| Compound | Symmetry | Case | Functional | Remark | Result | measured |
|---|---|---|---|---|---|---|
| Sr$_2$CuFeO$_3$S | #129 | - | r²SCAN | - | shear elastic modulus 55 GPa; Young's modulus 141 GPa | - |
| Zr$_2$CSe MAX phase | - | (10-12)-oriented surface | r2SCAN+rVV10 | - | specific surface energy 2.10 J m⁻² | - |
| Cd$_2$Ge$_2$AsP$_3$ | #5 | interstitial Al atom | r2SCAN, against HSE06's band edges | - | donor ionization energy ΔE$_D$ from the conduction band edge 0.39 eV; acceptor level above the VBM 1.22 eV; deepest defect level measured from the nearest band edge 0.61 eV | - |
| LiBa$_3$Ru$_2$O$_9$ | #63 | neutral O-site vacancy | r²SCAN | - | change in total supercell magnetisation on introducing a vacancy 0.06 μB | - |
| Mg$_5$Zr$_3$ | #123 | (001)-oriented surface | BEEF-vdW, on RPBE's structures | - | E$_{ads}$(O) from BEEF-vdW -2.05 eV | - |
| Zn$_8$Ti$_7$RuN$_{16}$ | #1 | - | r2SCANh | - | density 5.14 g/cm³; energy relative to competing phases 67 meV atom⁻¹ | - |
| iron orthoniobate | #12 | start: r²SCAN | G₀W₀@r2SCAN | - | G0W0 quasiparticle band gap (r2SCAN starting point) 3.06 eV; spin-conserving E$_g$^dir (G0W0/r²SCAN) 3.18 eV; CBM exchange splitting ΔE$_{ex}$ (G₀W₀/r²SCAN) 0.00 eV; valence band edge spin splitting (G0W0 on r2SCAN) 0.00 eV | FeNbO4 (alloy, Pbcn): band gap 2.08 eV (photoelectrochemical spectral response) |
| V2C | P-3m1 | (01-13) surface | r²SCAN | - | workfunction 4.05 eV | - |
| pyrochlore samarium stannate | - | - | HSE06 | 4f moments left out | magnetization M 0.00 μ_B/atom | - |
| Mg$_2$Zn$_{11}$ | #200 | - | r²SCAN | - | cell volume per atom 15.2 Å^3/atom | volume 16.04 Å³/atom (diffraction) |
| La$_3$SbSe$_2$ | #71 | (103)-oriented surface | r²SCAN | - | workfunction 2.76 eV | - |
| Zn$_2$Ge$_2$AsP$_3$ | #5 | - | r²SCAN | - | cell volume per atom 20.5 Å^3/atom | - |
| calcium metasilicate-walstromite | - | - | r2SCAN+rVV10 | - | formation energy -3.31 eV per atom | formation enthalpy -1634 kJ/mol (wollastonite, 298 K, derived from calorimetric measurements) |
| HfPdGa2 | Pnma | (211) surface | r²SCAN | - | energy of hydrogen adsorption with the regularized-restored SCAN (r²SCAN) functional -0.70 eV; energy of nitrogen adsorption with the regularized-restored SCAN (r²SCAN) functional -0.91 eV; r2SCAN adsorption energy of H relative to that of N 0.214 eV | - |
| Cu16In7HfO32 | C2 | - | r2SCAN+U | - | cell volume per atom 10.3 Å^3/atom | - |
| chalcopyrite silver aluminium telluride | - | - | derived from a search for surface states (r2SCAN+rVV10) | may differ on a face or cut of like energy | bulk bandgap retention at the surface with a semilocal functional 98 % | - |
| LaPdIn$_5$ | #123 | - | r²SCAN | - | shear elastic modulus 32 GPa; Young's modulus 82 GPa | - |
| InAl$_7$N$_8$ | #8 | - | r²SCAN | - | cell volume per atom 11.0 Å^3/atom | - |
| scandium oxysulfide | #194 | - | r2SCAN+rVV10 | - | density 3.81 g/cm³; energy relative to competing phases -46 meV atom⁻¹; atomisation energy per atom 6.83 eV per atom | - |
| neodymium oxysulfide | #164 | - | HSE06 | 4f levels left out | calculated band gap 3.93 eV | optical gap 4.28 eV (at an unstated temperature) |
| In$_{17}$WMo$_3$O$_{36}$ | #1 | - | HSE06 | - | calculated band gap 1.15 eV | - |
| MnVTe$_3$ | #11 | - | r2SCAN+rVV10 | - | density 6.40 g/cm³; energy relative to competing phases 40 meV atom⁻¹; atomisation energy per atom 3.67 eV per atom; density of states at the Fermi energy 0.37 per eV per atom | - |
| Y$_3$Mg$_2$Pd$_3$ | #63 | (131)-oriented surface | r²SCAN | - | workfunction 3.56 eV | - |
| τ7-Fe$_2$Al$_3$Si$_3$ | - | - | r²SCAN | - | formation energy -0.21 eV per atom | - |